{"formula": "Sb2Se3", "sg": "P61, no. 169", "xc": "PBEsol", "atomic volume [Å^3/atom]": 30.2, "lab value": "Sb2Se3 (Pnma): volume = 27.09 Å³/atom (diffraction)"}
{"formula": "InSc2AlN4", "sg": "P-4m2", "case": "-2.25% uniaxial strain along [100], other dimensions held", "xc": "MACE-MPA-0 (machine-learned potential)", "strain-induced change in total energy [meV atom⁻¹]": 5.661, "uniaxial stress σ (positive in tension) [GPa]": -5.968}
{"formula": "NaEuGa6", "sg": "P4/mmm", "xc": "MACE-MPA-0 (machine-learned potential)", "remark": "without LO-TO splitting", "highest-frequency Γ mode without LO–TO splitting [cm-1]": 224}
{"formula": "rhodium platinum oxide (RhPtO4)", "sg": "Cmmm, no. 65", "case": "+1.5% uniaxial deformation along [010], cell otherwise fixed", "xc": "PBEsol", "mean nearest-neighbour distance [Å]": 1.972, "minimum first-shell coordination distance d_min of Rh [Å]": 1.975, "maximum distance from Rh to its first-shell neighbors [Å]": 1.983}
{"formula": "intermetallic Mn3CoNi4", "sg": "Cmmm, no. 65", "case": "+1.6% biaxial (001) strain at constant perpendicular cell length", "xc": "PBE", "highest spin magnetic moment among all atomic sites [Bohr magnetons]": 3.466, "⟨σ∥⟩ (tension positive) [GPa]": 5.664}
{"formula": "GeSi2O6", "sg": "C2", "case": "+0.5% biaxial strain in the (100) plane", "xc": "PBE", "strain-induced change in total energy [meV atom⁻¹]": 0.109, "⟨σ∥⟩ (tension positive) [GPa]": 0.468}
{"formula": "SnPtS2Te2", "case": "2D sheet", "xc": "r²SCAN", "remark": "doubtful", "valence band maximum below the vacuum level [eV]": 4.50}
{"formula": "Ge2BiGaTe5", "sg": "P3m1, no. 156", "case": "(0001)-plane biaxial strain: -4.5%", "xc": "rev-vdW-DF2", "strain-induced change in total energy [meV atom⁻¹]": 29.95, "⟨σ∥⟩ (tension positive) [GPa]": -3.656}